Crystal, Symmetry, System, Functional, Remark, Result, experiment
MoNbTi, P3m1, -, DFT-HSE06, doubtful: it includes the strain energy of another functional's geometry, ΔHf -0.1 eV per atom, -
MoTa3W2, Pm, -, DFT-r2SCAN, -, cell parameter a 2.833 angstrom; length of lattice vector b 4.534 angstrom; length of lattice vector c 7.830 angstrom, -
C4Ga4Mo7Ta, C2/m, pair in the close arrangement, DFT-r2SCAN, -, minimum distance between the two tantalum atoms 3.027 angstrom, -
Cl6LiTiTl2(10-10), P-3m1, 11.9 Å thick, DFT-r2SCAN, -, highest spin magnetic moment among all atomic sites 0.846 μB, -
O9Sc4Sr3, R3, "substitutional Ca impurity at the Sc site (Ca_Sc) (site 2 of 4), 1 of 8 replaced", r²SCAN+D3(BJ), -, substitution energy E_sub 4.3 eV, -
FeHfMgSc, P4mm, "neutral Hf-on-Fe antisite (Hf_Fe), 32-atom supercell, referenced to the pure elements", DFT-r2SCAN, -, formation energy 2.0 eV, -
aluminum monotelluride, C2/m, "2D form, layer number N = 1", r²SCAN+D3(BJ), -, cleavage energy Ecl 0.2 J m⁻², -
RuRhZnSn, F-43m, "(110) surface, 8.7 Å film", SOGGA, -, vacuum work function 4.7 eV, -
CoCrV4, P4/mmm, "neutral interstitial O (O_i), 24 atoms/cell", DFT-r2SCAN, -, largest displacement magnitude among host-lattice atoms 0.326 angstrom, -
Ta2Mn3Si, P63/mmc, "(10-10) surface, 8.3 Å film", DFT-PBEsol, -, calculated energy band gap 0.0 eV, -
CuO6PoRa2, Fm-3m, "neutral O monovacancy (V_O), 40-atom supercell, referenced to the pure elements", DFT-r2SCAN, doubtful, formation energy 0.4 eV, -
CdSSeZn, Pmn21, -, DFT-PBEsol, -, calculated max. energy gap near EF 1.133 eV; calculated occupied-unoccupied gap 1.133 eV, "Cd0.5Zn0.5S0.5Se0.5 (wurtzite, P63mc): band gap 2.45 eV (film, 300 K, optical transmission)"